Calculated properties

compound  symmetry  case  functional  remark  result  experimental value
ZrSiC$_2$  No. 156  P3m1 order with 12% unlike pairs  PET-OMat-S+D3(BJ) (machine-learned potential)  -  atomic volume 13.2 Å³/atom  -
ordered Ta$_{0.5}$Nb$_{0.5}$WS$_4$  No. 65  +3% shear strain between [001] and [100]  PET-OMat-S (machine-learned potential)  -  energy relative to the unstrained structure 3.734 meV atom⁻¹; shear stress σ$_s$ 2.008 GPa  -
ordered TaNbMo$_{0.5}$W$_{0.5}$N$_3$  No. 174  -  r2SCAN+rVV10  doubtful: it includes the strain energy of another functional's geometry  formation energy per atom -1.02 eV per atom  -
Ag3Cu3AlSn  Pm  -  r²SCAN  -  formation energy per atom 0.03 eV per atom  -
ordered InSe$_{0.5}$S$_{0.5}$  -  free-standing 2D crystal  AM05  -  lowest q = 0 optical phonon frequency ν$_{opt}$ (minus sign if imaginary) 39.38 cm⁻¹  -
LiPtAl$_2$  No. 225  -  r²SCAN  without LO-TO splitting  ω$_{max}$(Γ) 435 cm⁻¹  -
CdIn$_2$SnO$_6$  No. 187  -  optB88-vdW  doubtful: it includes the strain energy of another functional's geometry  formation energy per atom -1.47 eV per atom  -
PtZrSnSe$_6$  -  free-standing 2D crystal, on the lattice of HfZrSnSe6  DFT-LDA  -  IP 5.95 eV  -
cubic niobium mononitride  -  -  GGA-PBEsol  -  density of states N(E) averaged over approximately E$_F$ ± 0.2 eV 0.499 states/eV per atom  -
manganic phosphate (MnPO$_4$)  No. 63  +1% biaxial strain in the (001) plane  GGA-PBE  -  length of lattice vector a 5.341 Å; unit cell dimension b 7.882 Å; c 6.467 Å; theoretical density 3.657 g/cm^3; mean nearest-neighbor separation 1.607 Å; minimum first-shell distance around P 1.541 Å  unstrained MnPO4 (purpurite, Pnma): density 3.4 g/cm³
TiTaAl6  P4/mmm  -  GGA-PBE  -  density of states N(E) averaged over approximately E$_F$ ± 0.2 eV 0.281 states/eV per atom  -
NbCrSi  No. 189  -  PET-OMat-S (machine-learned potential)  -  atomic volume 14.2 Å³/atom  -
Al$_3$NiN  No. 221  -  GGA-PBEsol  -  atomic volume 11.7 Å³/atom  -
CuTaS$_3$  No. 62  +1.2% biaxial strain in the (001) plane  GGA-PBEsol  -  length of lattice vector a 9.494 Å; unit cell dimension b 3.510 Å; c 11.58 Å; theoretical density 5.864 g/cm^3; mean nearest-neighbor separation 2.270 Å; minimum first-shell distance around S 2.259 Å  CuTaS3 (Pnma): a = 9.49, b = 3.53, c = 11.82 Å (diffraction, on the paper's own axes)
rutile SnO2  P42/mnm  +2.4% biaxial strain in the (110) plane, other dimensions held  LAK  -  energy relative to the unstrained structure 22.73 meV atom⁻¹; average in-plane stress (tensile positive) 12.23 GPa  -
HgGeCl$_6$  -  free-standing 2D crystal  r2SCAN+rVV10  -  IP 7.81 eV  -